r2SCAN meta-GGA gives a neutral Nb-on-Pd antisite defect (site 2 of 2) in D022 NbPd3 (36-atom cell, Nb-rich) (remark: doubtful: it includes the strain energy of another functional's geometry) a ΔE_f of 1.2 eV.
DFT (PBEsol) predicts that a neutral Mg-on-Cd antisite in MgCdS2 [P3m1] (36-atom cell) has a calculated widest band gap in the vicinity of the Fermi level of 2.026 eV and a calculated E_gap (HOMO-LUMO) of 2.026 eV.
r2SCAN+rVV10 predicts that NbWS4 [P-6m2] (remark: doubtful) has a D(E) averaged from about 0.4 eV below to about 0.4 eV above E_F of 0.347 states/eV per atom.
DFT (PBEsol) gives sodium ferrite [C2/m] an a-axis length of 5.308 angstrom, a unit-cell parameter b of 2.978 angstrom and a unit cell dimension c of 5.608 angstrom.
DFT (PBE) predicts that WSi3C4 [P-43m] has a calculated energy band gap of 0.0 eV.
DFT (PBEsol) predicts that a substitutional Pb impurity at the Ga site in IGZO [R3m] (1 in 4) has a substitution energy of 3.9 eV.
DFT (PBE) gives Pb2TeO5 [C2/c] a calculated widest band gap in the vicinity of the Fermi level of 2.100 eV and a calculated E_gap (HOMO-LUMO) of 2.100 eV.
r2SCAN meta-GGA predicts that a neutral O-site vacancy (site 3 of 8) in NbWTi2O8 [Pm] (24-atom cell) has an average outward breathing displacement of the defect's nearest neighbours of -0.119 angstrom and a largest displacement magnitude among host-lattice atoms of 0.287 angstrom.
r2SCAN meta-GGA predicts that the (100) surface of Sr2ZrTiO6 [I4/m] (5.7 Å film) has an ionisation energy of 5.7 eV.
DFT (PBEsol) gives the (100) surface of MnP-type CrP [Pnma] (8.0 Å film) (remark: doubtful) a work function φ of 5.0 eV.
DFT (PBE) gives a sheet of WTe2 a conduction band minimum below the vacuum level of 3.6 eV.
DFT (PBE) gives a neutral Ta-on-Hf antisite defect in HfTaC2 [R-3m] (32-atom cell) a D(E) averaged from about 0.4 eV below to about 0.4 eV above E_F of 0.268 states/eV per atom.
DFT (PBE) predicts that Ni substituting for Pt (next to 3 Co, 8 Fe and 3 Pt) in Fe2CoPt [Pmm2] (1 in 6) has a D(E) averaged from about 0.4 eV below to about 0.4 eV above E_F of 0.763 states/eV per atom, a near-E_F spin polarization of -52.52 %, a total spin magnetic moment of the cell of 46.62 μB and a largest local spin magnetic moment μ_spin of 2.844 μB.
HSE06@PBE predicts that the ordered Ga0.75Al0.25As(11-20) surface [P3m1] (6.0 Å film) has a conduction band minimum below the vacuum level of 4.2 eV.
r2SCAN+D3(BJ) gives Al6Ga2Te3Se5 [Pm] a density ρ of 4.125 g/cm³, an average nearest-neighbor distance of 2.498 angstrom, an a-axis length of 6.702 angstrom, a unit-cell parameter b of 3.876 angstrom, a lattice parameter β (conventional cell) of 90.00 deg and a mean separation ⟨d⟩ between aluminum and its 4 closest neighbors of 2.534 angstrom.
r2SCAN meta-GGA gives MoNiSi [F-43m] (remark: doubtful: it includes the strain energy of another functional's geometry) a ΔE_f of 0.0 eV atom⁻¹.
HSE06@PBE gives the magnesium silicon nitride(11-20) surface [R3m] (6.2 Å film) a calculated lowest direct bandgap of 2.989 eV. Experiment gives MgSiN2 (Pna21) a smallest direct gap of 6.35 eV (film, optical transmittance).
r2SCAN meta-GGA predicts that a substitutional Sn impurity at the In site (site 4 of 4) in In7As6Sb [I-4m2] (7.14% Sn) has an a-axis length of 4.387 angstrom, a unit cell dimension c of 43.25 angstrom, a mean dopant-site bond length (CN = 4) of 2.763 angstrom and a change in average atomic volume of 1.017 %.
RPBE predicts that Al substituting for Ge (2-fold site) in Ge2STe [Pm] (under +0.8% of biaxial strain in the (001) plane (on the ordered crystal's own axes), 1 in 16) (remark: doubtful: the moment doesn't fit the electron count, so bands are partly filled on this k-mesh) has a calculated E_gap (HOMO-LUMO) of 0.000 eV.
DFT (PBEsol) gives the GaAlO3(11-20) surface [R3m] (9.2 Å film) an ionisation energy of 6.8 eV.
DFT-LDA predicts that a neutral Ti vacancy (next to 2 C and 4 N) in Ti5CN4 [C2/m] (30-atom cell) has a D(E) averaged from about 0.4 eV below to about 0.4 eV above E_F of 0.299 states/eV per atom.
DFT (PBEsol) predicts that a substitutional S impurity at the Cl site in yttrium oxychloride [P4/nmm] (under -1.5% of biaxial strain in the (001) plane, 1 in 8) has a substitution energy of 2.9 eV.
DFT (PBEsol) predicts that the CdGePAs(11-20) surface [R3m] (4.1 Å film) has a γ_surf of 0.4 J m⁻².
DFT (PBEsol) gives AlNbN2 [R-3m] an atomic volume of 9 Å³ per atom.